DFT results

At the DFT-r2SCAN level, Ba2Mn3RuAs4 (space group C2/m) shows a maximum on-site magnetic moment of 3.75 μB, a magnetization of 0.00 T, an absolute value of the spin polarization at EF of 0.0 % and a FM stabilisation energy against the most favourable competing order of -125 meV per magnetic atom.

At the r2SCAN+rVV10 level, Na4CrSe2Br3 (space group R-3m, #166) shows an average volume per atom of 23 Å^3/atom.

According to r2SCAN+rVV10, BaSn(BO3)2 (space group R-3, #148) has a computed lowest direct bandgap of 4.86 eV.

According to vdW-DF-cx, Ta2Se (space group P4/nmm, #129) has a computed energy band gap of 0.0 eV. Experiment gives it a band gap of 0 eV (a metal, no gap).

According to DFT-HSE06, KAlTiO4 (space group P31c, #159) has a computed lowest direct bandgap of 6.02 eV.

At the r2SCAN+rVV10 level, CsCdP (space group P2_13, #198) shows a formation energy per atom of -0.4 eV atom⁻¹.

According to r2SCAN+U, Na2MoF6 (space group C2/m, #12) has a D_calc of 2.47 g/cm3 and an energy above the lowest-energy combination of other phases of 51 meV/atom.

According to DFT-HSE06, Ac4NiMn3O12 (space group R-3) has a D_calc of 8.97 g/cm3.

According to DFT-PBE, MoPt2 (space group Immm, #71) has a bulk modulus K of 274 GPa.

According to r2SCAN+rVV10, K2Ti6O12S (space group C2/m, #12) has a formation energy per atom of -3.1 eV atom⁻¹.

At the r2SCAN+rVV10 level, K3BP2 (space group C2/c) shows a formation energy per atom of -0.5 eV atom⁻¹.

At the DFT-PBE level, Li3Y2MnAs4 (space group P-3m1, #164) shows a formation energy per atom of -0.9 eV atom⁻¹.

At the DFT-r2SCAN level, LuTe (space group P-6m2) shows a formation energy per atom of -1.3 eV atom⁻¹.

According to r2SCAN+rVV10, ThTe2I2 (space group C2/m) has a D_calc of 6.10 g/cm3 and an energy above the lowest-energy combination of other phases of -10 meV/atom.

At the r2SCAN+rVV10 level, RbRuO3 (space group R-3, #148) shows a formation energy per atom of -1.4 eV atom⁻¹.

At the DFT-HSE06 level, Na2Fe(CO3)2 (space group R-3, #148) shows a computed energy band gap of 3.8 eV.

According to DFT-r2SCAN, Mn(NH3)S (space group P2_1/m, #11) has a maximum on-site magnetic moment of 3.91 μB, a magnetization of 0.00 T and a FM stabilisation energy against the most favourable competing order of -212 meV per magnetic atom.

According to DFT-r2SCAN, SrPtAl2As (space group I4mm, #107) has a net magnetic moment μ of 0.0 Bohr magnetons per atom.

According to r2SCAN+rVV10, CuHgSeBr (space group Pmma) has a D_calc of 6.92 g/cm3, an energy above the lowest-energy combination of other phases of 23 meV/atom and a crystal binding energy relative to isolated atoms of 2.60 eV atom⁻¹. As measured, CuHgSeBr (orthorhombic) has a density of 6.9 g/cm³ (X-ray density from lattice parameters, X-ray diffraction).

According to DFT-PBE, Na2LiVO4 (space group Pc, #7) has an average volume per atom of 14 Å^3/atom.

At the DFT-HSE06 level, Cs2BaCaSb2 (space group P4/nmm, #129) shows a computed energy band gap of 1.7 eV.

At the DFT-PBE level, HoTa4C5 (space group C2/m, #12) shows a D_calc of 13.27 g/cm3, an energy above the lowest-energy combination of other phases of 9 meV/atom and a DOS(EF) of 0.31 per eV per atom.

At the DFT-r2SCAN level, Li3Ni4MnO8 (space group R-3m, #166) (remark: the magnetic order is undecided) shows a maximum on-site magnetic moment of 2.75 μB, a magnetization of 0.01 T, an absolute value of the spin polarization at EF of 82 % and a FM stabilisation energy against the most favourable competing order of -1 meV per magnetic atom.

According to G0W0 from r2SCAN, berlinite (aluminum orthophosphate) (space group P3_121, #152) has a computed Eg,dir − Eg (G0W0, no excitonic effects) of 0.09 eV.